DFT-PBE predicts that CdCl2-type NiCl2 [R-3m] has a total (electronic + ionic) dielectric constant of 5.7. PBE0 predicts that α-dibismuth trimolybdenum dodecaoxide has a total (electronic + ionic) dielectric constant of 21.3. Experimentally, it has a static permittivity of 19 (ceramic, at microwave frequency). PBE0 gives chalcopyrite zinc silicon phosphide [I$\bar{4}$2d] a total (electronic + ionic) dielectric constant of 10.4. Measurements on it find a static permittivity of 11.52 (average over crystal directions). HSEsol gives trigonal barium nickel tantalate [P$\bar{3}$m1] a total (electronic + ionic) dielectric constant of 24.0. As measured, Ba3NiTa2O9 (P-3m1) has a static permittivity of 23 (perovskite, ceramic, microwave, about 7 GHz). DFT-PBE gives zinc-blende CdTe [F-43m] a total (electronic + ionic) dielectric constant of 12.6. When it is measured, the static permittivity is 10.6. r2SCAN+D3 gives NaCl-type calcium selenide a total (electronic + ionic) dielectric constant of 10.7. In experiments on CaSe (Fm-3m), the static permittivity is 7.8. revPBE gives TbPO4 [I41/amd] a total (electronic + ionic) dielectric constant of 9.8. When it is measured, the static permittivity is 8.5 (ceramic, microwave frequency). RPBE gives orthorhombic calcium metatantalate a total (electronic + ionic) dielectric constant of 64.0. Experiment gives CaTa2O6 (phase not stated) a static permittivity of 21.2 (ceramic, microwave frequency). PBE+U predicts that columbite manganese niobate has a total (electronic + ionic) dielectric constant of 25.8. In experiments on it, the static permittivity is 22.4 (ceramic, microwave frequency). HSE06+D3 predicts that wolframite-type MgWO4 [P2/c] has a total (electronic + ionic) dielectric constant of 12.8. In the lab, it shows a static permittivity of 18 (298 K, eps11 component, 5-500 kHz). revPBE gives trigonal Nb$_{2}$Mn$_{4}$O$_{9}$ [P$\bar{3}$c1] a total (electronic + ionic) dielectric constant of 26.9. Measurements on it find a static permittivity of 16 (at microwave frequency). RPBE gives zinc-blende CuCl [F-43m] a total (electronic + ionic) dielectric constant of 12.2. In the lab, it shows a static permittivity of 9.8 (298 K, at 1 kHz).